First-principles data

We ran PBE+U on Li3MnB3O7 [P-1] and found that its lattice parameter a is 3.326 angstrom, its b is 8.716 angstrom and its unit cell dimension c is 9.966 angstrom. We ran rev-vdW-DF2 on orthorhombic germanium monosulfide [#62] (-1% uniaxial strain along [010]) and found that its calculated energy band gap is 1.1 eV. In experiments on unstrained GeS (orthorhombic layered, Pnma), the band gap is 1.69 eV (80 K, optical absorption). We ran PBE on MnNiAlSn [F-43m] and found that its average volume per atom is 16 Å3/atom. We ran r2SCAN on AuGaNCl [#160] and found that its ΔEf is 0.0 eV atom⁻¹.